DFT results

| formula | space group | case | theory | remark | result | experiment |
|---|---|---|---|---|---|---|
| HgPbSb2Te5 | P3m1 | - | rev-vdW-DF2 | - | average volume per atom 32 Å^3/atom | - |
| Fe₄Pd | R3̄m | - | MACE-MPA-0 (machine-learned potential) | - | average volume per atom 13 Å^3/atom | - |
| BiSbSe₂Te | R3m | - | PET-OMat-S+D3(BJ) (machine-learned potential) | - | E_f -0.3 eV/atom | - |
| In₄Al₂N₄AsP | Cm | uniaxially strained by +2% along [010] | r²SCAN | - | total energy per atom referenced to zero strain 2.914 meV/atom; uniaxial tensile stress (negative in compression) 2.780 GPa | - |
| InGaS₃ | R32 | - | r2SCAN+D3(BJ)-ATM | - | electron effective mass m* 0.10 m0 | - |
| SnSi9 | R3m | - | PBE | - | E_f 0.1 eV/atom | - |
| h-ScN | - | - | PBE | without LO-TO splitting | maximum zone-center phonon frequency (no LO-TO splitting) 497 cm-1 | ScN (Fm-3m): highest zone-centre phonon = 340.7 cm⁻¹ (film, spectroscopic ellipsometry) |
| NiMo | P4/mmm | - | SevenNet-l3i5 (machine-learned potential) | without LO-TO splitting | maximum zone-center phonon frequency (no LO-TO splitting) 256 cm-1 | - |
| ordered Ga₁.₅Al₀.₅O₃ | Cm | -0.5% (010) biaxial strain | GFN1-xTB (tight binding) | - | average volume per atom 11 Å^3/atom | - |
| NaNi₂AgF₇ | C2/c | - | PBE+U | - | a-axis lattice constant 12.58 Å; b lattice parameter 7.336 Å; unit-cell parameter c 7.288 Å; β angle of the conventional unit cell 123.2 degrees | - |
| ordered CdSe₀.₈Te₀.₂ | I4̄m2 | - | PBE | - | direction-averaged hole mass m_h (harmonic mean) 0.131 m0 | - |
| ZnSiN₂ | P3m1 | - | PBE+D3 | - | direction-averaged hole mass m_h (harmonic mean) 0.601 m0 | - |
| GaTe | - | sheet | PBE+D3(BJ) | - | valence band maximum below the vacuum level 5.3 eV | - |
| W₃Se₅S | - | 2D form, ε_biax = +0.5% in plane | HSE06@PBE | - | calculated bandgap energy 2.2 eV | - |
| MgCdIn4O8 | F-43m | -3% uniaxial strain along [110] | PBEsol | - | theoretical density 6.475 g/cm³; mean nearest-neighbour distance 2.122 Å; shortest O nearest-neighbour distance 2.047 Å; maximum distance from O to its first-shell neighbors 2.220 Å; average transverse strain 0.985 % | - |
| Sn₂GeTe₃ | P3̄m1 | - | PBE | - | E_f -0.2 eV/atom | - |
| ordered LiBr₀.₇₅Cl₀.₂₅ | Pm3̄m | shear strain of +1.12% between the [001] and [110] directions | HSE06@PBE | - | calculated E_g^dir 6.289 eV | - |
| HfN | P63/mmc | - | PBE | without LO-TO splitting | maximum zone-center phonon frequency (no LO-TO splitting) 642 cm-1 | - |
| TaW₂MoS₈ | Pmm2 | - | optB88-vdW | - | electronic DOS in a window of about ±0.4 eV centered on the Fermi energy 0.276 states/eV per atom | - |
| Li₂AgAl | Fm3̄m | - | PBE | - | E_f -0.2 eV/atom | - |
| GeSi₁₁ | P4̄m2 | - | GFN1-xTB (tight binding) | doubtful | electron effective mass m* 0.36 m0 | - |
| Mg6CdZnO8 | C2/m | +2.25% uniaxial strain along [100] | MACE-MPA-0 (machine-learned potential) | - | total energy per atom referenced to zero strain 3.986 meV/atom; uniaxial tensile stress (negative in compression) 5.546 GPa | - |
| HfNbN₂ | P6̄m2 | - | PBEsol | - | theoretical density 11.46 g/cm³; mean nearest-neighbour distance 2.209 Å; a-axis lattice constant 3.021 Å; unit-cell parameter c 5.492 Å; mean bond length between the Hf site and its 6 nearest neighbours 2.242 Å | - |
| Cu₃TaSe₂S₂ | Cmm2 | +1% (001) biaxial strain | PBEsol | - | a-axis lattice constant 7.750 Å; b lattice parameter 8.014 Å; unit-cell parameter c 5.496 Å; theoretical density 5.776 g/cm³; mean nearest-neighbour distance 2.346 Å; shortest Se nearest-neighbour distance 2.438 Å | - |
| ZnV₂O₆ | C2/m | - | BLYP | - | calculated E_g^dir 2.315 eV | - |
| NbWS4 | - | sheet, +4% biaxial strain in its plane | rSCAN | - | work function φ 6.2 eV | - |
| ordered W₀.₅Mo₀.₅ | Cmmm | uniaxially strained by +1.6% along [001] | PBEsol | - | electronic DOS in a window of about ±0.2 eV centered on the Fermi energy 0.555 states/eV per atom; mean carrier speed at the Fermi energy 7.596 10⁵ m/s | - |
| AgVOSe | Pmm2 | - | WC | - | total magnetic moment per atom 0.5 μ_B/atom | - |
| TaTiCo₆Al₄ | Pmm2 | -1.5% equibiaxial strain in (001), other strain components zero | PBE | - | mean nearest-neighbour distance 2.495 Å; shortest Ta nearest-neighbour distance 2.519 Å; maximum distance from Ta to its first-shell neighbors 2.543 Å | - |
| ordered In₀.₅Ga₀.₅Se | R3m | - | MACE-MPA-0+D3(BJ) (machine-learned potential) | - | elastic constant C44 13.87 GPa; Poisson's ratio ν_H in the Hill approximation 0.255 | - |
| KLaTi2O6 | Amm2 | - | MACE-MPA-0 (machine-learned potential) | - | wavenumber of the lowest-lying optical phonon at the Brillouin zone centre (negative if imaginary) 57.41 cm-1 | - |
| CsCdBr3 | P63/mmc | - | PBE | without LO-TO splitting | maximum zone-center phonon frequency (no LO-TO splitting) 168 cm-1 | - |